Calculated properties

We ran DFT (PBE) on Si2N2O in Cmc21 (+3% biaxial strain in the (010) plane) and found that its length of lattice vector a is 9.235 Å, its cell parameter along the b axis is 5.466 Å, its cell parameter along the c axis is 5.045 Å, its crystal density is 2.613 g cm⁻³, its average nearest-neighbor distance is 1.697 Å and its shortest bond length from O to its first coordination sphere is 1.658 Å. In the lab, Si2N2O (Cmc21) shows a = 8.872, b = 5.492, c = 4.849 Å (diffraction, on the paper's own axes). In the lab, unstrained Si2N2O (sinoite, Cmc21) shows a density of 2.84 g/cm³ (calculated density).
We ran DFT (PBEsol) on W₅Ni in Cmmm, orthorhombic (external pressure of 7.5 GPa) and found that its length of lattice vector a is 3.199 Å, its cell parameter along the b axis is 12.77 Å, its cell parameter along the c axis is 4.293 Å, its crystal density is 18.52 g cm⁻³, its average nearest-neighbor distance is 2.622 Å and its ⟨d⟩ from the Ni site to its 14 NNs is 2.825 Å.
When Nb3W4Mo in Cmm2 (-1% biaxial strain in the (001) plane) is calculated with DFT (PBE), the length of lattice vector a is 3.180 Å, the cell parameter along the b axis is 4.500 Å, the cell parameter along the c axis is 18.55 Å, the crystal density is 13.89 g cm⁻³, the average nearest-neighbor distance is 2.746 Å and the shortest bond length from W to its first coordination sphere is 2.733 Å.
We ran DFT (PBE) on Mn₃Ni₆InGa₂ in P3̄m1, trigonal and found that its length of lattice vector a is 4.154 Å, its cell parameter along the c axis is 10.27 Å, its crystal density is 8.346 g cm⁻³, its average nearest-neighbor distance is 2.485 Å, its shortest bond length from Mn to its first coordination sphere is 2.473 Å and its maximum first-shell Mn–neighbour separation r_max is 2.978 Å.
We ran r2SCAN meta-GGA on cubic NaWO₃ and found that its length of lattice vector a is 3.877 Å, its crystal density is 7.263 g cm⁻³ and its average nearest-neighbor distance is 2.099 Å. When NaWO3 (Pm-3m) is measured, a = 3.86 Å (perovskite).
We ran DFT (PBEsol) on HfSiC₂ in P3m1, trigonal (uniaxial strain ∥ [0001]: -2%) and found that its length of lattice vector a is 3.378 Å, its cell parameter along the c axis is 5.211 Å, its crystal density is 7.437 g cm⁻³, its average nearest-neighbor distance is 1.939 Å, its shortest bond length from Hf to its first coordination sphere is 2.065 Å and its maximum first-shell Hf–neighbour separation r_max is 2.214 Å.
We ran DFT (PBEsol) on MnAu in C2/m, monoclinic (under biaxial strain of -0.5% in the (100) plane) and found that its length of lattice vector a is 4.856 Å, its cell parameter along the b axis is 2.919 Å, its crystal density is 13.50 g cm⁻³, its average nearest-neighbor distance is 2.730 Å, its shortest bond length from Au to its first coordination sphere is 2.730 Å and its maximum first-shell Au–neighbour separation r_max is 2.919 Å.
When a freestanding sheet of InGaS₂ is calculated with DFT (PBE), the length of lattice vector a is 3.766 Å, the average nearest-neighbor distance is 2.460 Å and the geometric thickness (center to center of the outermost atoms) is 4.945 Å.
We ran DFT (PBE) on Zr4Cr4Si5P2 in I4/mmm and found that its length of lattice vector a is 13.23 Å and its cell parameter along the c axis is 5.081 Å.
When Pt3NiGeSi3 in Pm (at 16 GPa) is calculated with DFT (PBE), the length of lattice vector a is 5.447 Å, the cell parameter along the b axis is 3.477 Å, the cell parameter along the c axis is 5.846 Å, the crystal density is 12.01 g cm⁻³, the average nearest-neighbor distance is 2.354 Å and the shortest bond length from Ge to its first coordination sphere is 2.383 Å.
We ran DFT (PBE) on HfZr₂O₆ in I4/mmm, tetragonal and found that its length of lattice vector a is 3.608 Å, its cell parameter along the c axis is 15.31 Å, its crystal density is 7.614 g cm⁻³ and its average nearest-neighbor distance is 2.207 Å.
We ran DFT (PBEsol) on Ti₄CrMoN₆ in C2/m, monoclinic (uniaxial strain ∥ [100]: +1.2%) and found that its length of lattice vector a is 5.205 Å, its cell parameter along the b axis is 8.881 Å, its cell parameter along the c axis is 5.122 Å, its crystal density is 6.312 g cm⁻³, its average nearest-neighbor distance is 2.072 Å and its shortest bond length from Mo to its first coordination sphere is 2.142 Å.